Computed values

Mg2BN2F in P-6m2 was studied in r2SCAN+rVV10, where its atomic volume equals 12.9 Å^3/atom.
Within DFT (r2SCAN), Sr2Ca2Cu(PO4)3 in I-4 is found to have a bulk elastic modulus of 77 GPa.
K2NaCu32Ag6 in P-3m1 was studied in DFT (r2SCAN), where its magnetic moment equals 0.00 μB per atom.
Within hybrid DFT (HSE06), magnesium metaniobate in P3 is found to have a calculated bandgap energy of 4.86 eV. In the lab, MgNb2O6 (Pbcn) shows an optical gap of 4.2 eV (single crystal, 15 K, optical absorption edge).
Zr3ZnO in Cmcm was studied in DFT (r2SCAN), where its E_form equals -1.33 eV/atom.
SrCe(AsO4)2 in I-4m2 was studied in DFT (r2SCAN), where its atomic volume equals 14.2 Å^3/atom.
Within r2SCAN+U, CuMg28MnO32 in P4/mmm (remark: the magnetic order is undecided) is found to have a largest atom-resolved magnetic moment of 2.64 μ_B, a volume magnetization μ0M of 0.04 T and an energy of the lowest non-ferromagnetic order relative to the ferromagnetic state of 0.0 meV per magnetic atom.
KNaCaY2ZrSb2TeBr2 in P4/nmm was studied in DFT (LDA), where its bulk elastic modulus equals 45 GPa.
CsRbC2O4 in P2_1/c was studied in r2SCAN+rVV10, where its modulus of elasticity in shear equals 10 GPa and its Young's modulus (Y) equals 27 GPa.
Within DFT (r2SCAN), pentasodium aluminate in P2_1/m is found to have a crystal density of 2.77 g/cm³ and an E_coh per atom of 4.00 eV/atom.
Within DFT (r2SCAN), TiW4C5 in P6_3/mmc is found to have an atomic volume of 10.3 Å^3/atom.
gallium orthovanadate in C2/m was studied in DFT (r2SCAN), where its E_form equals -2.31 eV/atom.
Within hybrid DFT (HSE06), Li7Ru6O18 in C2/m is found to have a calculated bandgap energy of 1.80 eV.
Within optB86b-vdW, Sb15IF48 in Cm (ISPIN = 1) is found to have a crystal density of 4.67 g/cm³.
Within r2SCAN+rVV10, BaTeSe2 in P-421m is found to have a bulk elastic modulus of 36 GPa.
Within r2SCAN+rVV10, Bi3SbS6 in P2_1/m is found to have a crystal density of 6.06 g/cm³, an energy above the lowest-energy combination of other phases of 24 meV/atom and an E_coh per atom of 3.29 eV/atom.
gamma-FeO(OH) in Cmc21 was studied in r2SCAN+U, where its largest atom-resolved magnetic moment equals 3.97 μ_B, its volume magnetization μ0M equals 0.00 T and its energy of the lowest non-ferromagnetic order relative to the ferromagnetic state equals -105 meV per magnetic atom. As measured, FeO(OH) (Pnma) has an ordered moment of 3.8 μB (powder, for Fe, quoted from Bocquet and Kennedy). As measured, FeO(OH) (α, goethite, Pnma) has a saturation magnetisation of 0.0025 T (298 K, approximate, weak ferromagnetism of antiferromagnet).
Within DFT (r2SCAN), CaMgW2N4 in P-3m1 is found to have an ion-clamped dielectric constant (r²SCAN) of 11.01.
Within hybrid DFT (HSE06), Sr2AgAlAs2Se in R3m is found to have a magnetic moment of 0.00 μB per atom.
The (110) surface of Li5IrPt4In6 in F-43m was studied in r2SCAN+rVV10, where its surface energy σ equals 1.09 J/m².
Within r2SCAN+rVV10, InGa2Te3 in C2/m is found to have an atomic volume of 32.4 Å^3/atom.
Within DFT (r2SCAN), LiSi2N3 in Cc is found to have a modulus of elasticity in shear of 131 GPa and a Young's modulus (Y) of 316 GPa.
Fe4As5Te3 in P1 was studied in DFT (r2SCAN), where its calculated bandgap energy equals 0.38 eV.
Ba2SiTe2S2 in P21/m was studied in r2SCAN+rVV10, where its smallest principal effective mass of holes equals 0.34 m0, its effective hole mass mh* along the direction of largest mass equals 2.12 m0, its energy separation between the VBM and the opposite-spin valence band edge equals 0.00 eV and its energy separation between the highest and second-highest valence bands at the VBM k-point equals 0.51 eV.
BeGa2Se4 in I-4 was studied in r2SCAN+rVV10, where its bulk elastic modulus equals 54 GPa.
Within DFT (r2SCAN), La3CuAl2O9 in P-3c1 is found to have a calculated bandgap energy of 1.16 eV.
Zr3Ru4Bi in Im-3m was studied in r2SCAN+rVV10 (remark: the magnetic order is undecided), where its magnetic moment equals 0.00 μB per atom.
WIr8Tl in Cmcm was studied in DFT (r2SCAN), where its crystal density equals 19.95 g/cm³, its energy above the lowest-energy combination of other phases equals 57 meV/atom, its E_coh per atom equals 6.80 eV/atom and its DOS at the Fermi level equals 0.63 per eV per atom.
ScZr2Ni2(3-1-21) in R-3 (ISPIN = 1) was studied in DFT (r2SCAN), where its surface energy σ equals 1.64 J/m².
Within r2SCAN+rVV10, NiTh2N3(001) in Immm is found to have a work function Φ of 2.48 eV.
Within r2SCAN+rVV10, K2Y4Sn2S11 in P4/ncc is found to have a calculated bandgap energy of 1.81 eV.
Within the study of a defect in HSE06 (on r2SCAN's structures), F on O's site in LaW2SbO9 in C2/c is found to have an EC − ED of the dopant (HSE06) of 1.38 eV, a defect acceptor charge transition level (CTL) relative to EV from the HSE06 hybrid functional of 3.52 eV and a HSE06 depth of the defect's deepest level from the nearer band edge of 1.38 eV.